Computed values

formula  symmetry  system  method  remark  result  observed
cubic stannic sulfide  Fd-3m, no. 227  -  SevenNet-l3i5 (machine-learned potential)  -  E_f -0.37 eV/atom  SnS2 (P-3m1): formation enthalpy -167.4 kJ/mol (298 K)
tetragonal AsBr2Ca3Cl  P4/mmm, no. 123  -  DFT (r2SCAN)  -  E_f -2.18 eV/atom  -
trigonal HfAlNbN3 (hafnium aluminum niobium nitride)  P3m1, no. 156  -  DFT (r2SCAN)  -  unit-cell parameter a 3.068 Å; length of lattice vector c 7.631 Å; crystal density 9.088 g/cm³; average distance from each atom to its closest neighbor 2.118 Å  -
CsCl-type strontium monotelluride  -  -  rMGGAC  -  computed minimum direct band gap 1.218 eV  SrTe (Fm-3m): smallest direct gap 3.6 eV (optical spectroscopy)
tetragonal Mo-Ru-Al compound Mo4Ru5Al  P4/mmm, no. 123  under +0.75% shear between [100] and [001]  DFT (PBEsol)  -  DOS near EF (about ±0.2 eV) 0.947 states/eV per atom; strain energy Es 0.385 meV atom⁻¹; shear component of the stress tensor 1.183 GPa  -
Cs2MgSi  Cmcm  -  B3LYP  -  computed minimum direct band gap 1.132 eV  -
Fe3Al2Si  P-3m1  +2% biaxial strain in the (0001) plane  DFT (PBEsol)  -  DOS near EF (about ±0.2 eV) 0.919 states/eV per atom; spin polarization ratio near the Fermi energy -40.86 %; largest on-site spin moment 0.412 Bohr magnetons; average in-plane stress (tensile positive) 8.992 GPa  -
monoclinic Cl2HfI4Zr  C2, no. 5  under biaxial strain of +2% in the (001) plane, other dimensions fixed  OFR2  doubtful  DOS near EF (about ±0.2 eV) 0.408 states/eV per atom  -
orthorhombic InGa5P6 (indium gallium phosphide)  Pmm2, no. 25  under +1.5% shear between [100] and [010]  DFT-LDA  doubtful  electron effective mass m* 0.09 m_e  -
Ca2SnO4  Pbam  -1.5% biaxial strain in the (010) plane  DFT (PBEsol)  doubtful  mh* (harmonic average over directions) 3.803 m_e  -
tetragonal CsCuC2 (cesium copper carbide)  P4/mmm, no. 123  -  DFT (PBEsol)  -  imaginary refractive index (193 nm) 0.376  -
Nb3Ru4In  R-3m  +0.75% biaxial strain in the (0001) plane  DFT (r2SCAN)  -  (0001) out-of-plane strain -0.683 %  -
rhombohedral AlInMgO6Sn  R3, no. 146  -  r²SCAN+rVV10  -  electron effective mass m* 0.29 m_e  -
tetragonal Al4AsPSb2  I-42m, no. 121  -  PET-OMat-S (machine-learned potential)  -  E_f -0.31 eV/atom  -
InSc2CSn  P4/mmm  on the lattice of AgSc2CSn  DFT (PBEsol)  -  DOS near EF (about ±0.2 eV) 0.402 states/eV per atom  -
rhombohedral Ga4In3P3Sb4  R3m, no. 160  -  DFT (PBEsol)  -  E_f -0.09 eV/atom  -